Calculated properties

CdN4H12B6O10 in Fdd2 | r2SCAN+rVV10 | conduction-band mass along the layers: 0.57 m₀ | electron DOS effective mass: 0.56 m₀ | effective density of states for electrons at room temperature: 1.1e+19 cm⁻³ | energy separation between the two lowest conduction bands: 0.92 eV | hole effective mass mh*: 4.1 m₀ | hole effective mass parallel to the layers: 4.1 m₀
GaLiNa2F6 in P21/c | r2SCAN meta-GGA | abs(CQ) for Li: 0.016 MHz | highest nuclear quadrupole resonance frequency of lithium: 0.009 MHz | main component Vzz of the EFG tensor at Ga: -0.37 ×10²¹ V/m² | quadrupole asymmetry parameter for gallium: 0.70 | abs(CQ) for Ga: 1.54 MHz | highest nuclear quadrupole resonance frequency of gallium: 0.831 MHz
Rb2AsH in Cmcm | r2SCAN+rVV10 | enthalpy of formation: -0.46 eV per atom
C10H13N3O3 in P21 | r2SCAN+rVV10 | electron DOS effective mass: 9.2 m₀ | effective density of states for electrons at room temperature: 7e+20 cm⁻³ | energy separation between the two lowest conduction bands: 0.00 eV | hole effective mass mh*: 6.6 m₀ | DOS effective mass m*_DOS (holes): 6.4 m₀ | NV (300 K): 4e+20 cm⁻³
Cu12Au3Ga in P4/mmm | r2SCAN meta-GGA | reflectance (λ = 450 nm): 55 % | reflectance (λ = 550 nm): 66 % | reflectance (λ = 633 nm): 75 % | reflectance (λ = 650 nm): 78 %
C5H7NO5S in P21/c | r2SCAN+rVV10 | atomic volume: 9.7 Å³/atom; vs measured: volume 10.17 Å³/atom (100 K, diffraction)
AlCaSi in I41md | r2SCAN meta-GGA | main component Vzz of the EFG tensor at Ca: 0.14 ×10²¹ V/m² | quadrupole asymmetry parameter for calcium: 0.06 | abs(CQ) for Ca: 0.141 MHz | highest nuclear quadrupole resonance frequency of calcium: 0.030 MHz | main component Vzz of the EFG tensor at Al: 1.15 ×10²¹ V/m² | quadrupole asymmetry parameter for aluminum: 0.22
RuTaAs in F-43m | HSE06 hybrid DFT | computed smallest direct band-gap energy Eg,dir: 1.75 eV | computed energy gap including spin-orbit interaction: 1.32 eV | computed direct band gap with SOC: 1.70 eV